wurtzite SiC; r²SCAN; ΔHf: -0.3 eV atom⁻¹ [measured: SiC (3C, F-43m): formation enthalpy -66.9 kJ/mol (300 K)]
TmNi4Zn in F-43m, (111) surface; RPBE; ΔE_ads of undissociated CO at the RPBE level: -1.94 eV
MoSi2-type Ti2Pd, (001) surface; r²SCAN; surface formation energy: 2.0 J m⁻²
rock-salt LaO in Fm-3m, (311) surface; GGA-PBE; workfunction: 2.4 eV
LiScO2 in I41/amd; DD-r2SCANH; calculated energy band gap: 7.0 eV
tetragonal TiIr; r²SCAN; average volume per atom: 15 Å³ per atom [measured: volume 15.21 Å³/atom (diffraction)]
CsSiN2H in Cmce, (010) surface; r2SCAN+rVV10; surface formation energy: 0.2 J m⁻²
Ac2ThN2 (actinium thorium nitride) in P-3m1; r²SCAN; largest atom-resolved magnetic moment: 0.12 μ_B; saturation magnetisation μ_0M_s: 0.14 T; Fermi-level spin polarization magnitude: 14 %